{"formula": "Ru4TeSe7", "sg": "Pm", "xc": "HSE06", "calculated minimum vertical gap between the valence and conduction bands [eV]": 1.72, "calculated band gap with SOC [eV]": 1.26}
{"formula": "NaBaBi(BO3)2", "sg": "P-1", "xc": "HSE06", "calculated minimum vertical gap between the valence and conduction bands [eV]": 4.85}
{"formula": "KLaO2", "sg": "R-3m", "xc": "HSE06", "calculated minimum vertical gap between the valence and conduction bands [eV]": 5.22}
{"formula": "potassium vanadium trioxide", "sg": "P4mm", "lab value": "KVO3 (Pbcm): band gap = 3.1 eV (powder, 295 K, diffuse reflectance)", "xc": "HSE06", "calculated minimum vertical gap between the valence and conduction bands [eV]": 2.20}
{"formula": "CdF2", "sg": "P42/mnm", "lab value": "CdF2 (Fm-3m): smallest direct gap = 8.7 eV, band gap = 8.0 eV (approximate value), density = 6.382 g/cm³ (293 K, given as specific gravity)", "xc": "HSE06", "calculated minimum vertical gap between the valence and conduction bands [eV]": 4.97, "calculated band gap with SOC [eV]": 4.95, "crystal density [g/cm^3]": 5.37, "formation energy with respect to competing phases [meV/atom]": -812}
{"formula": "Zn4TeSe3", "sg": "P3m1", "xc": "r2SCAN+rVV10", "calculated minimum vertical gap between the valence and conduction bands [eV]": 1.03}
{"formula": "Mg2Sc2Sn2O9", "sg": "P-3c1", "xc": "HSE06", "calculated minimum vertical gap between the valence and conduction bands [eV]": 4.81, "crystal density [g/cm^3]": 5.03, "formation energy with respect to competing phases [meV/atom]": 50}
{"formula": "SrAl2Si2C4", "sg": "P4/m", "xc": "r2SCANh", "calculated minimum vertical gap between the valence and conduction bands [eV]": 1.76, "calculated band gap with SOC [eV]": 1.72, "crystal density [g/cm^3]": 3.79, "formation energy with respect to competing phases [meV/atom]": 44}